Computed values

We ran DFT-PBE on Nb1 O6 Sr2 Ti1 [P4/mmm] and found that its mean density of states in a window of roughly ±0.2 eV centred on EF is 0.190 states/eV per atom.

When Al3 O6 Y1 [C2/m] (-3.6% biaxial strain in the (001) plane, other dimensions held) is calculated with vdW-DF-cx, the calculated direct band gap is 5.182 eV.

We ran DFT-PBEsol on Ag3 In3 Y2 [P-6m2] and found that its calculated energy band gap is 0.0 eV.

We ran DFT-PBE on ordered BaHf0.5Zr0.25Ti0.25O3 [I4mm] (-0.5% uniaxial strain along [100]) and found that its CBM effective mass is 0.77 m_0.

We ran DFT-PBEsol on Al2 La1 S6 Y1 [R32] (+2.4% biaxial strain in the (0001) plane, other dimensions held) and found that its average distance from each atom to its closest neighbor is 2.495 Å, its shortest Y nearest-neighbour distance is 2.722 Å and its longest Y–neighbour distance in the first coordination sphere is 2.722 Å.

When Cd1 Mn1 Te2 [R3m] is calculated with DFT-PBEsol (remark: not the ground state), the maximum atom-resolved spin moment is 4.259 Bohr magnetons.

When Ba2 Nb1 O6 Zr1 [P4/mmm] is calculated with LAK, the mean density of states in a window of roughly ±0.2 eV centred on EF is 0.250 states/eV per atom.

When Ge1 In2 O7 Si1 [Cm] is calculated with SevenNet-l3i5 (machine-learned potential), the Hill shear modulus is 50.49 GPa, the Hill-averaged Young's modulus is 134.4 GPa, the ν_VRH is 0.331, the longitudinal sound speed in the polycrystalline material is 6.213 km/s, the transverse wave speed cT in a polycrystalline solid is 3.124 km/s and the ΘD (elastic) is 444.7 K.

When Sn4ZrSe10 [P-3m1] is calculated with MACE-MPA-0+D3(BJ) (machine-learned potential), the atomic volume is 26 Å³/atom.

We ran optB88-vdW on zinc-blende InSb [F-43m] (remark: doubtful) and found that its Hill shear modulus is 18.55 GPa, its Hill-averaged Young's modulus is 47.89 GPa, its single-crystal elastic constant C11 is 54.66 GPa, its single-crystal elastic constant C12 is 29.91 GPa, its single-crystal elastic constant C44 is 24.34 GPa and its ν_VRH is 0.291. In experiments on it, the shear modulus is 22.1 GPa (isotropic average of measured elastic constants), the Young's modulus is 61.9 GPa (zincblende, isotropic polycrystal average), the C11 is 69.18 GPa (single crystal, 0 K, ultrasonic pulses), the C12 is 36.7 GPa (single crystal, 298 K, adiabatic), the C44 is 31.1 GPa (cubic) and the Poisson's ratio is 0.298 (isotropic average of measured elastic constants).

When Ag2 Ba1 Ge1 S4 [I-42m] (+3% biaxial strain in the (001) plane, other dimensions held) is calculated with LAK, the CBM effective mass is 0.25 m_0.

We ran DFT-PBEsol on ordered Hf0.25Zr0.5Ti0.25O2 [P2/m] (-1% biaxial strain in the (001) plane) and found that its E_strain is 2.227 meV/atom and its direction-averaged in-plane stress σip (positive for tension) is -2.965 GPa.

We ran PBEsol0 on Ge2 Sb1 Sc1 Te5 [P3m1] and found that its calculated energy band gap is 1.3 eV.

When ordered CdSe0.4Te0.6 [C2/m] is calculated with DFT-PBE, the formation energy per atom is -0.3 eV/atom.

When t-Te (+3.6% uniaxial strain along [0001]) is calculated with DFT-PBE, the atomic volume is 35 Å³/atom. In experiments on unstrained Te (P3221), the volume is 33.77 Å³/atom (diffraction).

We ran PBE+D3(BJ) on NbW3Se8 [Imm2] (+1.5% shear strain between [001] and [010]) and found that its average distance from each atom to its closest neighbor is 2.541 Å, its shortest Se nearest-neighbour distance is 2.531 Å and its longest Se–neighbour distance in the first coordination sphere is 2.585 Å.

We ran optB88-vdW on As2 Au1 Ba1 In1 [P3m1] (remark: doubtful) and found that its single-crystal elastic constant C44 is 8.34 GPa, its ν_VRH is 0.362, its longitudinal sound speed in the polycrystalline material is 3.080 km/s, its transverse wave speed cT in a polycrystalline solid is 1.432 km/s and its ΘD (elastic) is 156.2 K.

When SbB7N8 [Cmm2] is calculated with rev-vdW-DF2, the ρ is 3.482 g/cm3, the average distance from each atom to its closest neighbor is 1.498 Å, the length of lattice vector a is 5.342 Å, the unit cell dimension b is 12.04 Å, the c lattice constant is 4.590 Å and the average Sb-site bond length (3 nearest neighbors) is 1.903 Å.

We ran DFT-PBE on N2 Ti1 W1 [P-6m2] (+2% biaxial strain in the (0001) plane) and found that its atomic volume is 10 Å³/atom.

When 3R-GaSe (+2.4% biaxial strain in the (0001) plane) is calculated with DFT-r2SCAN, the CBM effective mass is 0.12 m_0. Experiment gives unstrained GaSe (hexagonal, P63/mmc) an electron mass of 0.5 m_e (in the basal plane).

When Ga1 Hg1 Sb2 Zn1 [P2/m] (at 8 GPa) is calculated with DFT-PBE, the length of lattice vector a is 4.083 Å, the unit cell dimension b is 3.991 Å, the c lattice constant is 7.206 Å, the ρ is 8.429 g/cm3, the average distance from each atom to its closest neighbor is 2.740 Å and the shortest Ga nearest-neighbour distance is 2.855 Å.

We ran DFT-PBE on CdCr2S4 thiospinel (on the lattice of MnCr2S4) and found that its maximum atom-resolved spin moment is 2.710 Bohr magnetons. In the lab, unstrained CdCr2S4 (normal cubic spinel, Fd-3m) shows an ordered moment of 3 μB (single crystal, for Cr, 2 K, SQUID magnetometry).

We ran DFT (LDA) on Hf1 S1 Se1 [Pm] and found that its calculated direct band gap is 0.324 eV.

When Fe6Co2PtNi3 [Pm] is calculated with SevenNet-0 (machine-learned potential), the Hill shear modulus is 52.33 GPa, the Hill-averaged Young's modulus is 142.6 GPa, the ν_VRH is 0.363, the longitudinal sound speed in the polycrystalline material is 5.008 km/s, the transverse wave speed cT in a polycrystalline solid is 2.324 km/s and the ΘD (elastic) is 342.6 K.

When Pt1 S4 Sn1 [P3m1] is calculated with PBE+D3(BJ), the CBM effective mass is 0.55 m_0.

When Ge1 N4 Si2 [P2_1/m] (+2% uniaxial strain along [010], other dimensions held) is calculated with DFT-PBE, the directionally averaged hole effective mass (harmonic mean) is 1.059 m_0.

When a 2D form of Bi2 Ge1 Te4 (-0.5% biaxial strain in its plane) is calculated with DFT-r2SCAN (remark: doubtful), the electron affinity χ is 3.9 eV.

When WTaSe2Te2 [P-6m2] (-0.8% uniaxial strain along [1-100]) is calculated with rev-vdW-DF2, the atomic volume is 24 Å³/atom.

When colquiriite-type LiCaCrF6 (spins alternating (0001) planes) is calculated with DFT-PBEsol, the ρ is 3.236 g/cm3 and the average distance from each atom to its closest neighbor is 1.960 Å.

We ran DFT-PBEsol on Ba3SrTa2O9 [P63/mmc] (-1.6% biaxial strain in the (10-10) plane) and found that its CBM effective mass is 1.17 m_0.

We ran DFT-PBE on B1 Ga2 In1 N4 [Pm] and found that its directionally averaged hole effective mass (harmonic mean) is 0.393 m_0.

When Al5As4Sb [R3m] (on the lattice of Ga5As4Sb) is calculated with DFT-PBE, the directionally averaged hole effective mass (harmonic mean) is 0.262 m_0.